Computed values

We ran rev-vdW-DF2 on a 2D slab of MnFeP₂S₆ (space group No. 5) (1 layer) and found that its E_vac − E_F is 5.36 eV. When a 2D slab of 2H graphite (C) (1 layer) is calculated with rVV10 (remark: doubtful), the E_vac − E_F is 4.29 eV. Experimentally, C (monolayer graphene, P63/mmc) has a work function of 4.52 eV (monolayer, scanning Kelvin probe force microscopy).